Calculated properties

IrPtGeSi (P21/m)
functional: PET-OMat-S (machine-learned potential)
formation energy: -0.57 eV/atom

N$_2$VW (Imm2, no. 44), neutral W vacancy (Vac$_{W}$), supercell of 32 atoms
functional: PBEsol
mean density of states in a window of roughly ±0.4 eV centred on E$_F$: 0.310 states/eV per atom

HfPbS$_3$(010) surface (Pnma, no. 62), d$_{slab}$ = 7.6 Å
functional: PBE
theoretical E$_{gap}$: 1.92 eV

MgSn2O3 (Cmc21), sheet, 1 layer
functional: SevenNet-l3i5+D3(BJ) (machine-learned potential)
formation energy: -1.61 eV/atom

Cd$_5$MgTe$_6$ (P3m1, no. 156), substitutional Cu impurity at the Cd site (CuCd) (site 4 of 5), substitution level 1/15
functional: PBEsol
theoretical largest spacing between adjacent energy levels near the Fermi level: 0.665 eV
theoretical energy separation between the highest filled and lowest empty states: 0.000 eV

FeLiP (P4/nmm, no. 129), neutral P vacancy (VP), supercell of 24 atoms
functional: PBE
mean density of states in a window of roughly ±0.4 eV centred on E$_F$: 0.509 states/eV per atom
spin polarization P close to the Fermi level: -27.35 %
net spin magnetisation per cell: 5.62 μ_B
highest spin moment of any atom: 1.733 μ_B

2H-molybdenum disulfide, substitutional Cl impurity at the S site (ClS), +1.5% biaxial strain in the (0001) plane, 1/16 doping
functional: PET-OMat-S (machine-learned potential)
remark: doubtful: it includes the strain energy of another functional's geometry
energy of substitution: 0.41 eV

coloradoite (mercury telluride), substitutional Sb impurity at the Te site (SbTe), doped with 6.25% antimony
functional: LDA
theoretical energy separation between the highest filled and lowest empty states: 0.000 eV

Ti4CN (I-4m2), (100) surface, 6.2 Å film
functional: PBEsol
mean nearest-neighbor separation: 2.033 Å
z$_{max}$ − z$_{min}$ of the slab's atomic positions: 4.392 Å
shortest nearest-neighbor distance: 1.977 Å

silver chloride (R$\bar{3}$m, no. 166), substitutional Cd impurity at the Ag site (CdAg), 25% Cd doping, +2.4% biaxial strain in the (111) plane
functional: LDA
theoretical energy separation between the highest filled and lowest empty states: 0.000 eV

Cl$_2$GaNiS$_2$, freestanding sheet
functional: r2SCAN
remark: doubtful
work function: 5.86 eV

indium monotelluride (R3m, no. 160), freestanding sheet, 3L
functional: PBE+D3
remark: doubtful
E$_{vac}$ − E$_{VBM}$: 4.89 eV

scheelite-type INaO$_4$(001) surface, d$_{slab}$ = 14.7 Å
functional: PBE0@PBE
E$_{vac}$ − E$_{VBM}$: 9.96 eV

ilmenite-type magnesium titanate(0001) surface, d$_{slab}$ = 4.6 Å
functional: PBE
theoretical minimum vertical band gap: 3.492 eV
observed: bulk MgTiO3 (geikielite, R-3): band gap = 3.7 eV

AlAs$_6$Ga$_5$ (P3m1, no. 156), neutral antisite As on the Ga sublattice (AsGa) (site 3 of 5), supercell of 36 atoms
functional: revPBE+D3
theoretical energy separation between the highest filled and lowest empty states: 0.170 eV

As$_5$Ga$_3$In$_2$ (Cm, no. 8), substitutional Zn impurity at the In site (ZnIn) (site 2 of 2), substitution level 1/6
functional: r2SCAN
lattice parameter a: 7.105 Å
b lattice parameter: 4.105 Å
lattice constant c: 16.98 Å
doped-site bond distance d$_{avg}$, averaged over the 4 nearest neighbours: 2.430 Å
ΔV/V (per-atom volumes): -1.996 %

bcc niobium(110) surface, d$_{slab}$ = 14.0 Å
functional: PBEsol
work function: 4.61 eV
observed: work function = 4.63 eV ((110) face)

B3 titanium carbide(110) surface, d$_{slab}$ = 10.0 Å
functional: LDA
electron affinity (EA): 3.68 eV

HfTa2ZrSi4 (Pmm2), Nb substituting for Ta (site 1 of 2), under +2% of biaxial strain in the (001) plane ({10-10} on the underlying hexagonal axes), 12.5% Nb
functional: PBE
mean density of states in a window of roughly ±0.4 eV centred on E$_F$: 0.458 states/eV per atom

manganese arsenide(001) surface (Pnma, no. 62), d$_{slab}$ = 6.0 Å
functional: PBEsol
work function: 4.87 eV

wurtzite gallium arsenide(11$\bar{2}$0) surface, d$_{slab}$ = 6.1 Å
functional: PBE
electron affinity (EA): 4.40 eV
observed: GaAs (F-43m): electron affinity = 4.07 eV (300 K)

HgN$_2$Ti(11$\bar{2}$0) surface (P3m1, no. 156), d$_{slab}$ = 3.4 Å
functional: LDA
electron affinity (EA): 3.18 eV

AlInO$_3$ (C2/m, no. 12)
functional: PBEsol
lattice parameter a: 12.84 Å
b lattice parameter: 3.172 Å
lattice constant c: 5.924 Å
crystal density: 5.325 g/cc
mean nearest-neighbor separation: 1.843 Å
cell angle beta (conventional cell): 101.2 deg

thenardite (sodium sulfate), substitutional Cl impurity at the O site (ClO), substitution level 1/16
functional: PBEsol
energy of substitution: 3.06 eV

Fe$_2$Ni(110) surface (Cmme, no. 67), d$_{slab}$ = 4.6 Å
functional: PBEsol
remark: doubtful: the cells may differ in a second way, such as a distortion that only some of them made, so their differences needn't come from the stated change
z$_{max}$ − z$_{min}$ of the slab's atomic positions: 3.460 Å

tin carbide (P6$_3$mc, no. 186), neutral Li in an interstitial position (Li$_{i}$), 48-atom simulation cell, Sn-rich chemical potentials
functional: PBEsol
remark: doubtful
formation energy: 0.90 eV

B4 magnesium oxide(10$\bar{1}$0) surface, d$_{slab}$ = 11.4 Å
functional: r2SCAN
remark: doubtful: it includes the strain energy of another functional's geometry
surface formation energy: 1.49 J/m^2
observed: MgO (Fm-3m): surface energy = 1.2 J/m² (single crystal, solid-vapour)

Al$_2$InN$_4$Sc(11$\bar{2}$0) surface (R$\bar{3}$m, no. 166), d$_{slab}$ = 7.7 Å
functional: rev-vdW-DF2
remark: doubtful: it includes the strain energy of another functional's geometry
surface formation energy: 2.47 J/m^2

Sn2Ge3Si3 (R3m)
functional: GFN1-xTB (tight binding)
B$_0$: 68 GPa

lithium iron(II) chloride (Cmmm, no. 65), neutral Li vacancy (VLi), vs. pure elements, 28 atoms/cell
functional: PBEsol
formation energy: 2.23 eV

germanium (P$\bar{3}$m1, no. 164), neutral H in an interstitial position (H$_{i}$), -2% biaxial (0001) strain, 36-atom supercell, elemental reference states
functional: PET-MAD-S 1.6 (machine-learned potential)
formation energy: 1.22 eV

B2 AgLi
functional: PBEsol
mean density of states in a window of roughly ±0.4 eV centred on E$_F$: 0.270 states/eV per atom